Computed values

Within DFT (r2SCAN), YAlTeO₆ (P-31c, #163) is found to have a V/N of 11.8 A^3/atom.
LaCdAsO (P4/nmm, #129) was studied in DFT (r2SCAN), where its V/N equals 20.8 A^3/atom.
Experimentally, TaRu (P4/mmm) has a volume of 15.79 Å³/atom (diffraction). TaRu (P4/mmm) was studied in DFT (r2SCAN), where its V/N equals 15.7 A^3/atom.
In experiments on ZrGeTe (P4/nmm), the volume is 21.42 Å³/atom (diffraction). ZrGeTe (P4/nmm, #129) was studied in r2SCAN+rVV10, where its V/N equals 22.8 A^3/atom.
VAlB (Cmcm, #63) was studied in DFT (r2SCAN), where its V/N equals 10.8 A^3/atom.
Within DFT (r2SCAN), LaNiSb (P6₃/mmc, #194) is found to have a V/N of 23.8 A^3/atom.
Within DFT (r2SCAN), Y₄ThN₅ (I4/mmm, #139) is found to have a V/N of 15.3 A^3/atom.
Within DFT (r2SCAN), ordered W₀.₂₅Mo₀.₇₅ (Ibam, #72) is found to have a V/N of 16.1 A^3/atom.
Within r2SCAN+U, Na₂MnO₃ (C2/m, #12) is found to have a V/N of 10.3 A^3/atom.
Within r2SCAN+rVV10, LaTlSn₂ (P4/mmm, #123) is found to have a V/N of 27.6 A^3/atom.
Within DFT (r2SCAN), Lu₅Pb₃ (P6₃/mcm, #193) is found to have a V/N of 27.2 A^3/atom.
Ca₅Sn₃O (I4/mcm, #140) was studied in hybrid DFT (HSE06), where its V/N equals 28.4 A^3/atom.
Within DFT (r2SCAN), Sc4Ti3O12 (P-1) is found to have a V/N of 10.7 A^3/atom.
Within DFT (r2SCAN), Sr₂Ag (C2/m, #12) is found to have a V/N of 39.9 A^3/atom.
Within DFT (r2SCAN), Ba₄Ir₃C₅ (C2/m, #12) is found to have a V/N of 21.4 A^3/atom.
InGaSe₃ (P6₁, #169) was studied in r2SCANh, where its V/N equals 27.2 A^3/atom.